* HfPt2Au [I4/mmm]: HISS+SOC volume 16.4 Å³ per atom
* BaLuPd2Ga2 [No. 164]: PET-MAD-S 1.6 (machine-learned potential) volume 22.8 Å³ per atom
* CaGaP [No. 129]: DFT-HSE06 volume 23.6 Å³ per atom
* ScAuAg [No. 123]: optB86b-vdW volume 18.2 Å³ per atom
* Ru2Ti3Al [No. 38]: PET-OMat-S (machine-learned potential) volume 15.2 Å³ per atom
* Zr2AgZn [P4/mmm]: AM05 volume 18.3 Å³ per atom
* TaTiCo6 [P4/mmm]: DFT-PBEsol volume 11.3 Å³ per atom
* CdZnSeTe [Pmm2], +3% biaxial strain in the (001) plane: PET-MAD-S 1.6 (machine-learned potential) volume 29.3 Å³ per atom
* tin diselenide [No. 166], at 6 GPa: r2SCAN+rVV10 volume 23.4 Å³ per atom [measured: SnSe2 (P-3m1) at ambient pressure: volume = 25.64 Å³/atom (diffraction)]
* zincblende indium nitride, -2.4% biaxial strain in the (001) plane: PET-OMAD-S+D3(BJ) (machine-learned potential) volume 15.0 Å³ per atom [measured: unstrained InN (P63mc): volume = 15.39 Å³/atom (diffraction)]
* HfPtPdZn [No. 119]: AM05 volume 15.5 Å³ per atom
* indium arsenate [No. 82]: DFT-r2SCAN volume 18.9 Å³ per atom
* BaLaCuSe4 [No. 107]: DFT-PBEsol volume 24.3 Å³ per atom
* MgZn5TeSSe4 [No. 8]: MACE-MPA-0+D3(BJ) (machine-learned potential) volume 23.7 Å³ per atom
* Rb2HgF5 [No. 123]: vdW-DF3-opt2 volume 20.6 Å³ per atom
* Cu3Sn2Pb [No. 155]: N12 volume 19.1 Å³ per atom
* Ba2Ru4Ge2AsP [No. 38]: DFT-HSE06 volume 20.6 Å³ per atom
* alpha-mercury sulfide: HSE06+D3(BJ) volume 23.0 Å³ per atom [measured: volume = 23.55 Å³/atom (diffraction)]
* MoSi2-type Au2Al [I4/mmm], +0.8% uniaxial strain along [110]: DFT-HSE06 volume 16.4 Å³ per atom
* Hg5Se3Te2 [No. 44]: DFT-HSE06 volume 31.7 Å³ per atom
* Y2SbSe [No. 166]: DFT-r2SCAN volume 26.9 Å³ per atom
* ZrCdCu [No. 187]: MACE-MPA-0 (machine-learned potential) volume 18.4 Å³ per atom
* cerium oxytelluride [No. 164]: DFT-PBEsol volume 20.2 Å³ per atom [measured: Ce2O2Te (I4/mmm): volume = 21.38 Å³/atom (diffraction)]
* IrSn2 [No. 225]: WC volume 21.4 Å³ per atom [measured: volume = 21.22 Å³/atom (diffraction)]
* SbSO [I4/mmm], +1% uniaxial strain along [110]: DFT-HSE06 volume 17.4 Å³ per atom
* Ca2Pd3Ge [No. 166]: SCAN+rVV10 volume 18.3 Å³ per atom
* Ag3TeO4F [No. 215]: rSCAN volume 15.6 Å³ per atom
* NiAs-type NbS [P63/mmc]: DFT-HSE06 volume 15.2 Å³ per atom [measured: volume = 15.42 Å³/atom (diffraction)]
* vacancy-ordered double perovskite Cs2HfBr6 [Fm-3m]: DFT-HSE06 volume 38.3 Å³ per atom
* In5As2Sb3 [R3m], +1.5% biaxial strain in the (11-20) plane: BEEF-vdW volume 35.2 Å³ per atom
* Ga2AlSb3 [No. 8]: DFT (LDA) volume 28.0 Å³ per atom
* Sn5SSeTe3 [Cm]: DFT-r2SCAN volume 30.3 Å³ per atom